Calculated properties

crystal	symmetry	system	expt.	method	remark	result
As2Li4O7	C2/m	-	-	PBE	-	enthalpy of formation -1.77 eV atom⁻¹
BaMo6Se2S6	R-3	-	-	PBE	-	net magnetization 0.00 μB per atom
NiP4Si3	P-43m	-	-	PBE	-	enthalpy of formation -0.25 eV atom⁻¹
CsBaF3	R3c	element: F, temperature: 600, vacancies: 2	-	PET-MAD, by classical dynamics	-	Arrhenius barrier E_act for F diffusion at a vacancy fraction of 2% on F sites, by MD with a universal ML force field 0.30 eV
BaNi2O8V2	R-3	-	-	r²SCAN+rVV10	-	calculated density 5.03 g/cm³; cohesive energy E_c 5.86 eV atom⁻¹
LiMnO4V	Cmcm	-	-	r²SCAN+U	-	largest site-resolved magnetic moment 4.19 μB; net magnetization 0.00 T; magnetic energy difference ΔE = E_other − E_FM (lowest-energy other order) -9 meV per magnetic atom
BrEuF4Y	I4/mmm	-	-	r2SCAN	-	cell volume per atom 18.6 Å³ per atom
chalcopyrite N2SiZn	-	-	-	PBE	-	net magnetization 0.00 μB per atom
Pt2CuZn	R-3m	no spin	-	r2SCAN	-	cell volume per atom 13.7 Å³ per atom
Cl6CsKSr2	Immm	-	-	r2SCAN	-	net magnetization 0.00 μB per atom
MgO4S	I-4	-	MgO4S (phase not stated): density = 2.96 g/cm³	HSE06	-	calculated minimum direct energy gap 7.38 eV; calculated density 1.88 g/cm³; formation energy with respect to competing phases 13 meV atom⁻¹
LuNiSn	Pnma	-	-	r2SCAN	-	calculated density 10.16 g/cm³; formation energy with respect to competing phases -59 meV atom⁻¹; cohesive energy E_c 4.74 eV atom⁻¹; DOS at the Fermi level 0.45 per eV per atom
BaCl5Gd	C2/c	-	-	r²SCAN+rVV10	the magnetic order is undecided	largest site-resolved magnetic moment 6.96 μB; net magnetization 0.46 T; magnetic energy difference ΔE = E_other − E_FM (lowest-energy other order) 0.0 meV per magnetic atom
L10 CrPt	P4/mmm	-	-	PBE	-	calculated density 14.01 g/cm³; cohesive energy E_c 4.90 eV atom⁻¹
ClF4K2La	P4/mmm	-	-	DD-r²SCANH with spin-orbit coupling	-	calculated VBM–CBM gap 9.23 eV
CaB8O7N4	C2	-	-	the learned potential PET-MAD, at its own relaxed structure and not DFT's	-	MLFF-relaxed volume 9.98 Å³ per atom; formation energy E_f from a purely MLIP-based relaxation -2.189 eV atom⁻¹; energy relative to competing phases after MLIP-only relaxation 53 meV atom⁻¹
ordered Ga0.5Al0.5P	P3m1	-	-	r²SCANh	-	cell volume per atom 20.4 Å³ per atom
MnNaO2	Pnma	-	-	r²SCAN+U+rVV10	-	enthalpy of formation -2.00 eV atom⁻¹
CuMn(TeO3)2	P21/c	-	-	r2SCAN	-	cell volume per atom 12.6 Å³ per atom
F6NbRb	R-3	-	-	r²SCAN0	-	calculated VBM–CBM gap 9.03 eV
NaTc2Te2I	Imm2	-	-	r²SCAN+rVV10	-	cell volume per atom 34.7 Å³ per atom
AlLiS2	R-3m	-	-	r²SCAN+rVV10	-	enthalpy of formation -1.42 eV atom⁻¹
BH4Na	P6_3mc	-	-	PBE	-	cell volume per atom 9.5 Å³ per atom
CaF6Ge2	Pnnm	-	-	PBE	-	calculated density 2.21 g/cm³; formation energy with respect to competing phases -27 meV atom⁻¹; cohesive energy E_c 4.54 eV atom⁻¹
Na3BP2	C2/c	-	-	DD-RSH-CAM	-	calculated VBM–CBM gap 2.72 eV
Bi2CoFeO6	P21/c	-	-	r²SCAN+U	-	enthalpy of formation -1.36 eV atom⁻¹
Ca2IrMnO6	P2_1/c	-	-	r2SCAN	-	largest site-resolved magnetic moment 2.64 μB; net magnetization 0.21 T; modulus of the electron spin polarization P(E_F) 100 %; magnetic energy difference ΔE = E_other − E_FM (lowest-energy other order) 25 meV per magnetic atom
BaO6PbSeSi	P1	-	-	r2SCAN	-	calculated VBM–CBM gap 3.91 eV
AsMgRb	P4/nmm	-	-	r2SCAN	-	enthalpy of formation -0.83 eV atom⁻¹
Na7Li5O6	C2	-	-	r2SCAN	-	cell volume per atom 11.6 Å³ per atom
Be3O4Zn	Pmn2_1	-	-	r2SCAN	-	calculated density 4.10 g/cm³; formation energy with respect to competing phases 47 meV atom⁻¹; cohesive energy E_c 5.62 eV atom⁻¹
AgO4Re	C2/m	-	AgO4Re (I41/a): volume = 14.18 Å³/atom (297 K, diffraction)	r2SCAN	-	cell volume per atom 15.6 Å³ per atom